In5P2As2Sb (R3m) by GFN1-xTB (tight binding) => volume 28.5 Å³/atom
rock-salt scandium(III) nitride (Fm-3m) by PBEsol => volume 11.2 Å³/atom [observed: volume = 10.94 Å³/atom (diffraction)]
CuAu-type copper indium disulfide, P = 2 GPa by LDA => volume 19.8 Å³/atom [observed: CuInS2 (I-42d) at ambient pressure: volume = 21.22 Å³/atom (diffraction)]
hcp metallic rhodium by PBEsol => volume 13.7 Å³/atom [observed: Rh (Fm-3m): volume = 13.75 Å³/atom (diffraction)]
SnGeSi (P3m1) by PET-MAD-S 1.6 (machine-learned potential) => volume 25.9 Å³/atom
Hf4In2BO (P-3m1) by PET-OMat-S (machine-learned potential) => volume 18.2 Å³/atom
Ga2AlPAs2 (P3m1), biaxially strained by +0.75% in the (11-20) plane by GFN1-xTB (tight binding) => volume 23.1 Å³/atom
rutile hafnium dioxide by PBE => volume 12.5 Å³/atom [observed: HfO2 (P21/c): volume = 11.53 Å³/atom (diffraction)]
Ge7SeTe6 (R3) by PET-MAD-S 1.6 (machine-learned potential) => volume 27.4 Å³/atom
Zn5S2Se2Te (R3m), biaxially strained by +0.8% in the (10-10) plane by Stillinger-Weber (force field) => volume 23.2 Å³/atom
titanium (P6/mmm), uniaxial [11-20] strain of +1% by r2SCAN => volume 17.1 Å³/atom [observed: unstrained Ti (P63/mmc): volume = 17.64 Å³/atom (diffraction)]
CaCrNbO5 (C2/c) by PBE+U => volume 13.8 Å³/atom